LDA predicts that ordered Mg0.5Cd0.5Cl2 [C2/m] has an average electron effective mass of 0.41 m₀. PW91 predicts that a film, in (100) orientation, of tungsten monophosphide (WP) (~9 Å thick, outermost P replaced by Sb) has a mean density of states in a window of roughly ±0.2 eV centred on E_F of 0.631 states/eV per atom. PBEsol predicts that a (100) slab of La2Co2O3Se2 [I4/mmm] (slab thickness = 6.0 Å) (remark: not the ground state) has a surface energy σ of 0.89 J/m2. LDA+SOC predicts that a 2D slab of HfSeTe [P3m1] (1L) has a mean density of states in a window of roughly ±0.2 eV centred on E_F of 0.238 states/eV per atom. PBEsol gives a (010) slab of wolframite-type magnesium wolframate [P2/c] (slab thickness = 11.5 Å) (remark: doubtful: it includes the strain energy of another functional's geometry) a surface energy σ of 0.65 J/m2. PBEsol gives a (111) slab of cubic dicalcium silicide (slab thickness = 16.6 Å) (remark: doubtful: it includes the strain energy of another functional's geometry) a surface energy σ of 0.56 J/m2. PBEsol predicts that CaMgNi4 [F-43m] has an a-axis length of 6.907 Å. As measured, In0.5Ga0.5P (phase not stated) has a band gap of 1.83 eV (p-type). LDA predicts that a (11-20) slab of ordered In0.5Ga0.5P [R-3m] (slab thickness = 5.6 Å) has a theoretical VBM–CBM gap of 0.00 eV. PBE gives La4AgHgCu2Sb8 [I-42m] an energy relative to the composition-weighted average of La2AgCuSb4 and La2HgCuSb4 in their P-4m2 forms of -11.50 meV per atom. PBE gives ordered Ga0.2Al0.8Sb [R3m] an a-axis length of 4.406 Å, a c lattice constant of 53.91 Å, a density of 4.323 g/cc, a nearest-neighbor distance averaged over all atoms of 2.696 Å and a minimum interatomic distance of 2.692 Å. Measurements on CdS (P63mc) find an electron affinity of 4.8 eV (single crystal, photoemission). PBE+D3(BJ) gives a (110) slab of zinc-blende cadmium monosulfide [F-43m] (slab thickness = 6.3 Å) an electron affinity of 4.18 eV. r2SCAN+D4 predicts that O substituting for N (O_N) (next to 2 Al and 2 Ga) in GaAl2N3 [P2] (1 of 12 replaced) (remark: doubtful: it includes the strain energy of another functional's geometry) has an energy of substitution of -0.28 eV. PBE predicts that a (110) slab of D03 triiron silicide (slab thickness = 3.9 Å) has a vacuum work function of 4.57 eV. PBE predicts that a (100) slab of FeB-type hafnium monosilicide (slab thickness = 17.2 Å) has a nearest-neighbor distance averaged over all atoms of 2.574 Å, a film thickness (nucleus to nucleus) of 15.60 Å and a minimum interatomic distance of 2.439 Å. PBE gives a neutral C vacancy defect (Vac_C) (site 4 of 5) in ordered Sn0.2Si0.8C [R3m] (supercell size: 30 atoms, reference: pure elements) (remark: doubtful) an E_form of 4.26 eV. GLLB-SC predicts that Mg2SnSiN4 [I-4] has a theoretical minimum vertical band gap of 4.203 eV.